| crystal | symmetry | case | functional | remark | volume per atom [Å^3/atom] | experimental value |
|---|---|---|---|---|---|---|
| Zn2Pd3Pt3 | Pmmm, orthorhombic | - | GGA-PBEsol | - | 14.4 | - |
| GaCl3 | P-1 | at 8 GPa | r2SCAN+D3(BJ) | - | 19.7 | GaCl3 (C2/m) at ambient pressure: volume 29.31 Å³/atom (diffraction) |
| ordered In0.875Al0.125Sb | Amm2, orthorhombic | uniaxial strain ε = -3% along [010] | HSE | - | 33.8 | - |
| Ti4C3O | R-3m, rhombohedral | - | GGA-PBEsol | - | 9.9 | - |
| cobalt digermanide (CoGe2) | Cmce, orthorhombic | - | r²SCAN | - | 14.1 | - |
| C4H10N2S4 | P21/c, monoclinic | - | vdW-DF-cx | - | 11.9 | - |
| Mg2ScPd9 | R-3m, rhombohedral | at a pressure of 4 GPa | r²SCAN | - | 16.5 | - |
| strontium orthogermanate (Sr2GeO4) | I4/mmm, tetragonal | - | r²SCAN | - | 13.0 | - |
| Ti12Cu3Ni | I4/mmm | +2% uniaxial strain along [110] | HSE | - | 15.7 | - |
| C3H6N10O3 | P1, triclinic | at a pressure of 2 GPa | rVV10 | - | 8.6 | C3H6N10O3 (P1) at ambient pressure: volume 9.53 Å³/atom (296 K, diffraction) |
| FeTi2Ga2 | P4/mbm | - | r²SCAN | doubtful | 15.3 | - |
| TaRu | P4/mmm, tetragonal | (100) in-plane biaxial strain of +1% | TPSS | - | 15.9 | unstrained TaRu (P4/mmm): volume 15.79 Å³/atom (diffraction) |